DFT results

Q: What does PBEsol give for an atomically thin sheet of AlSb (in-plane uniaxial ε = -0.75%, ⊥ shortest lattice translation) (remark: without LO-TO splitting)?
A: The top optical phonon is 311 cm-1.

Task: estimate the PBEsol result for Li5InP (space group P4/mmm) (keeping the Pd5InP lattice).
Answer: density of states within about 0.2 eV of the Fermi level 0.465 states/eV per atom

Task: estimate the PBEsol result for Ag5PS4 (space group Cmc2_1).
Answer: hole mass (harmonic mean over directions) 0.715 m_e

Task: estimate the PBEsol result for NaFeF3 (space group Cmcm).
Answer: net moment 0.80 μB/atom

Task: estimate the HSEsol result for Ga3AlP2As2 (space group Cm).
Answer: calculated smallest direct gap 1.823 eV

Q: What does PBEsol give for MoWC2 (space group P3m1)?
A: The volume is 12.3 Å³/atom.

Q: What does SevenNet-l3i5 (machine-learned potential) give for TaNbC2 (space group P-6m2) (+1.6% (0001) biaxial strain)?
A: The energy relative to the unstrained cell is 9.868 meV/atom and the mean in-plane stress, positive in tension is 7.117 GPa.

Task: estimate the PBE+U result for Li3Fe2NiO6 (space group C2/m).
Answer: largest spin moment on one atom 4.230 μB

Q: What does rSCAN give for ReSnS2Te2 (space group P-6m2)?
A: The density of states within about 0.2 eV of the Fermi level is 0.377 states/eV per atom, the spin polarisation near the Fermi level is 29.36 % and the largest spin moment on one atom is 0.657 μB.

Task: estimate the PBE0@PBE result for CdZnSeTe (space group R3m).
Answer: calculated smallest direct gap 2.253 eV

Q: What does PET-OMat-S (machine-learned potential) give for AuCu5Sn6 (space group C2/m)?
A: The volume is 20.2 Å³/atom.

Q: What does MACE-MPA-0 (machine-learned potential) give for HfMoN2 (space group P-6m2) (remark: doubtful: it relaxed to a cell whose proportions differ from the given one's by over 8%)?
A: The energy of formation is -0.89 eV/atom.

Task: estimate the PBE result for Sc2GaN3 (space group P-3m1) (+1% (0001) biaxial strain).
Answer: lowest optical phonon at the zone centre (negative if imaginary) 102.0 cm⁻¹, mean electronic relative permittivity 9.757 and long-wavelength refractive index (mean over directions) 3.124

In the lab, Si (diamond, Fd-3m) at ambient pressure shows a density of 2.3296 g/cm³ (298 K, X-ray density).
Task: estimate the PBE result for R8 Si (at a pressure of 2.5 GPa).
Answer: lattice constant a 9.372 Å, lattice constant c 5.600 Å, density 2.627 g/cm³, mean distance to the nearest neighbour 2.360 Å, shortest distance from Si to its first shell of neighbours 2.360 Å and longest distance from Si to its first shell of neighbours 2.419 Å

Task: estimate the LDA result for Na4AgAlSn2 (space group C2/m) (under uniaxial strain of +2% in the [001] direction).
Answer: calculated band gap 0.00 eV

Task: estimate the revPBE result for Mo2GeSn (space group P3m1) (remark: doubtful: it includes the strain energy of another functional's geometry).
Answer: energy of formation 0.44 eV/atom

Task: estimate the PBE result for Ba2TiMoO6 (space group P4/mmm).
Answer: lattice constant a 4.026 Å, lattice constant c 8.139 Å, density 6.477 g/cm³ and mean distance to the nearest neighbour 2.176 Å

Q: What does PBEsol give for Zr2N (space group P4_2/mnm)?
A: The volume is 15.7 Å³/atom.

Q: What does GW (G0W0 from PBE) give for Cs2RbInF6 (space group Fm-3m)?
A: The calculated band gap is 8.60 eV.

Measurements on Rh (Fm-3m) find a volume of 13.75 Å³/atom (diffraction).
Q: What does r2SCAN give for Rh (space group Fm-3m)?
A: The volume is 13.8 Å³/atom.

Q: What does PET-MAD-S 1.6+D3(BJ) (machine-learned potential) give for HfMoO5 (space group Pm) (under uniaxial strain of -4.5% in the [100] direction)?
A: The volume is 13.0 Å³/atom.

Experimentally, CdS (greenockite, P63mc) has a refractive index of 2.5. Experimentally, CdS (wurtzite, P63mc) has an electronic permittivity of 5.4.
Q: What does r2SCAN give for CdS (space group P6_3mc)?
A: The lowest optical phonon at the zone centre (negative if imaginary) is 33.50 cm⁻¹, the mean electronic relative permittivity is 5.452 and the long-wavelength refractive index (mean over directions) is 2.335.

Q: What does r2SCAN give for TaWC2 (space group P4/mmm) (+1.2% biaxial strain in the (001) plane)?
A: The density of states within about 0.2 eV of the Fermi level is 0.391 states/eV per atom, the mean Fermi velocity is 8.589 10⁵ m/s and the mean in-plane stress, positive in tension is 10.02 GPa.

Q: What does PET-OMAD-S (machine-learned potential) give for Cd3Zn3SSe5 (space group P3m1)?
A: The lowest optical phonon at the zone centre (negative if imaginary) is 23.75 cm⁻¹.

Task: estimate the HSEsol result for KCd4P3 (space group R-3m) ((0001) biaxial strain, ε_∥ = +3%, ε_⊥ = 0).
Answer: calculated band gap 0.25 eV

Task: estimate the r2SCANh result for GeSiO4 (space group Cmmm).
Answer: calculated band gap 4.43 eV

Q: What does r2SCAN give for Na2HCl (space group R-3m)?
A: The mean electron mass is 0.54 m_e.

Task: estimate the PBEsol result for SrMnTiSe4 (space group Imma) (-1.5% (001) biaxial strain).
Answer: net moment 0.71 μB/atom

Q: What does PBEsol give for CdMnS2 (space group P3m1)?
A: The largest spin moment on one atom is 4.333 μB.

Q: What does PBE+D4 give for Al3P2As (space group P3m1) (remark: doubtful: it includes the strain energy of another functional's geometry)?
A: The energy of formation is -0.55 eV/atom.

Task: estimate the WC result for Co2InBi (space group P2_1) (at a pressure of 4 GPa) (remark: doubtful).
Answer: density of states within about 0.2 eV of the Fermi level 0.722 states/eV per atom

Task: estimate the PBEsol result for WNbIr2Co4 (space group Amm2).
Answer: density 14.85 g/cm³, mean distance to the nearest neighbour 2.541 Å, lattice constant a 4.170 Å, lattice constant b 5.290 Å, lattice constant c 9.096 Å and mean distance from the Nb site to its 12 nearest neighbours 2.624 Å